How well do first-principles methods describe TiTa2O7 (C2/m)?

Highest zone-center phonon (calculated without LO-TO splitting): calculated: r2SCAN+U 1053 cm⁻¹ | expt.: 1019 cm⁻¹ (monoclinic 3x3 shear ReO3 structure, powder, 300 K, Raman scattering)